DFT results

compound, case, method, calculated Eg (direct) [eV], expt.
zinc-blende BN, "uniaxially strained by -1.5% along [111], zero transverse strain", HSE06, 10.41, "BN (hexagonal (h-BN), P63/mmc): smallest direct gap = 6.4 eV (film, 300 K, photocurrent spectroscopy)"